In the lab, Sb2Se2Te (R3m) shows a volume of 28.79 Å³/atom (diffraction). Within r2SCAN+D4, Sb2Se2Te (No. 160) is found to have a volume of 29.1 Å³ per atom.